compound & symmetry & case & theory & volume [Å^3/atom] & observed \\
\hline
Li1 Na5 S6 & Amm2 & (001)-plane biaxial strain: -2.25% & r2SCAN & 20.8 & - \\
SrSnO3 & Imma & +2.4% uniaxial strain along [100] & PET-OMat-S (machine-learned potential) & 14.0 & unstrained SrSnO3 (Pnma): volume = 13.13 Å³/atom (diffraction) \\
ordered TiGa$_{0.5}$Al$_{0.5}$ & Cmmm & uniaxial strain ε = -0.75% along [010] & PBEsol & 15.4 & - \\
CuPt7 & Fm-3m & +0.5% uniaxial strain along [110] & EAM (force field) & 14.5 & unstrained CuPt7 (Fm-3m): volume = 14.77 Å³/atom (diffraction) \\
NaLiCu2Se2 & P4mm & - & PBEsol & 17.3 & - \\
ordered Sn$_{0.5}$Si$_2$Ge$_{1.5}$C & Cm & uniaxial strain ε = -1% along [001] & SevenNet-l3i5 (machine-learned potential) & 17.6 & - \\
C2 Si1 Ti1 & Pmm2 & - & PBEsol & 11.1 & - \\
O6 Si2 Ti1 & C2 & (001)-plane biaxial strain: -2% & rigid-ion Morse (force field) & 13.8 & - \\